Simulation summary

Calculations on Pb<sub>2</sub>MgSe<sub>2</sub>Te (#164) with GGA-PBEsol yield a CBM effective mass of 0.20 m_0.

With PBE+U, we obtain for Ba<sub>5</sub>CoPb<sub>3</sub>O<sub>12</sub> (#8) a magnetic moment of 0.14 μB/atom.

With GGA-PBEsol, we obtain for a 2D sheet of TiSeS (remark: doubtful) a vacuum work function of 5.61 eV.

With r2SCAN+D3(BJ), we obtain for SnWS<sub>2</sub>Se<sub>2</sub> (#156) an enthalpy of formation of -0.37 eV/atom.

With GGA-PBE, we obtain for TaNb<sub>2</sub>N<sub>3</sub> (#31) (-1.6% biaxial strain in the (001) plane) a DOS within ~0.4 eV of E<sub>F</sub> of 0.110 states/eV per atom, an E(ε) − E(0) of 13.19 meV atom⁻¹ and a mean biaxial stress (tension positive) of -12.14 GPa.

Measurements on La2Al2O6 (R-3c) find a formation enthalpy of -3588 kJ/mol (298 K). With vdW-DF, we obtain for LaAlO3 (I4/mcm) an enthalpy of formation of -3.54 eV/atom.

With DFT-LDA, we obtain for a 2D sheet of TiVP<sub>2</sub>S<sub>6</sub> (-1.6% biaxial strain in its plane) a DOS within ~0.2 eV of E<sub>F</sub> of 0.340 states/eV per atom, a spin polarisation near the Fermi level of -94.29 %, a maximum site-projected spin moment of 1.255 μ_B, an E(ε) − E(0) of 4.534 meV atom⁻¹ and an average in-plane stress (tensile positive) of -1.512 N/m.

Experiment gives unstrained GaAs0.2Sb0.8 (alloy, F-43m) a band gap of 0.68 eV (polycrystal, 300 K, optical). Calculations on Ga<sub>5</sub>AsSb<sub>4</sub> (#160) (+2% biaxial strain in the (10-10) plane, other dimensions held) with GGA-PBE yield a calculated band gap of 0.00 eV.

Calculations on LuCr<sub>2</sub>Fe<sub>10</sub> (#71) with GGA-PBE yield an a of 4.655 Å, a b lattice parameter of 8.286 Å and a c of 8.378 Å.

Calculations on perovskite HgTiO<sub>3</sub> (#167) (+2% uniaxial strain along [1-100]) with GGA-PBE yield a CBM effective mass of 0.44 m_0.

With EAM (force field), we obtain for Co<sub>2</sub>PdPtCu<sub>4</sub> (#99) (+1.5% biaxial strain in the (001) plane) an E(ε) − E(0) of 1.642 meV atom⁻¹ and a mean biaxial stress (tension positive) of 1.369 GPa.

With HSE, we obtain for CaRuO<sub>3</sub> (#140) a maximum site-projected spin moment of 1.460 μ_B.

Experimentally, unstrained Na2O (Fm-3m) has a static permittivity of 15 (at 450 MHz). With GGA-PBEsol, we obtain for antifluorite Na<sub>2</sub>O (+0.8% biaxial strain in the (110) plane) a low-frequency dielectric constant of 7.5.

Calculations on Pb4GeSeTe4 (R3m) (-0.8% biaxial strain in the (0001) plane) with GGA-PBEsol yield an a of 4.384 Å, a c of 55.15 Å, a D<sub>calc</sub> of 8.091 g/cm^3, a nearest-neighbor distance averaged over all atoms of 3.067 Å, a shortest Se–X distance (X in the first shell) of 2.938 Å and a longest Se–neighbour distance in the first coordination sphere of 3.000 Å.

With GGA-PBEsol, we obtain for Al<sub>2</sub>AsSb (#115) a transverse elastic wave velocity in the polycrystal of 2.883 km/s and a Θ<sub>D</sub> (elastic) of 322.9 K.

With GGA-PBEsol, we obtain for HfC (#225) (on the lattice of TaC) a nearest-neighbor distance averaged over all atoms of 2.220 Å and a Hf-site bond length averaged over the 6 nearest neighbours of 2.220 Å.

With PET-MAD-S 1.6 (machine-learned potential), we obtain for Pb3ZrTi2O9 (Pmm2) (-0.5% biaxial strain in the (001) plane) a V/N of 13.5 Å^3/atom.

When HfPtSi (Pnma) is measured, the volume is 15.91 Å³/atom (diffraction). With PET-OMat-S+D3(BJ) (machine-learned potential), we obtain for HfPtSi (Pnma) a V/N of 15.7 Å^3/atom.

Calculations on ZnGaS2Cl (P2/m) (at 1.5 GPa) with HSE yield a calculated band gap of 1.85 eV.

With GFN1-xTB (tight binding), we obtain for InB5N6 (P-62m) (at 4 GPa) a V/N of 9.4 Å^3/atom.

With DFT-LDA, we obtain for FeMn<sub>2</sub>Ni (#123) (on the lattice of FePt2Ni) a Fermi-surface average of v<sub>F</sub> of 2.005 10⁵ m/s, a spin polarisation near the Fermi level of 13.56 %, an elastic stiffness coefficient c<sub>11</sub> of -301.2 GPa, an elastic stiffness coefficient c<sub>12</sub> of -374.4 GPa, an elastic stiffness coefficient c<sub>13</sub> of -139.4 GPa and an elastic stiffness coefficient c<sub>33</sub> of -9.51 GPa.

Measurements on unstrained Ga7Te10 (R32) find a volume of 31.10 Å³/atom (diffraction). Calculations on Ga<sub>7</sub>Te<sub>10</sub> (#155) (+1.2% uniaxial strain along [1-100]) with r²SCAN yield a V/N of 32.8 Å^3/atom.

With GGA-PBE, we obtain for Co2InGe6 (P4/mbm) a maximum site-projected spin moment of 0.010 μ_B.

With GGA-PBEsol, we obtain for SrCdF4 (P4/nmm) a D<sub>calc</sub> of 5.319 g/cm^3, a nearest-neighbor distance averaged over all atoms of 2.396 Å, an a of 3.928 Å, a c of 11.17 Å and a Cd-site bond length averaged over the 8 nearest neighbours of 2.366 Å.